Computed values

formula  symmetry  case  method  remark  calculated smallest direct gap [eV]  experiment
SnGe4S2Te3  Cm  -  r2SCAN-L  doubtful: it relaxed to a cell whose proportions differ from the given one's by over 8%  0.681  -
SrCaGe2TeS3  Pm, monoclinic  -  HSE06 hybrid DFT  -  1.671  -
LaLuO3 (lanthanum lutetium oxide)  R-3, rhombohedral  -  DFT (PBEsol)  -  4.137  LaLuO3 (Pnma): optical gap 5.6 eV (at an unstated temperature, on a single crystal)
Al3PAs2  I-4m2, tetragonal  ε_biax = -2% in the (001) plane  PBEsol+D3  -  1.705  -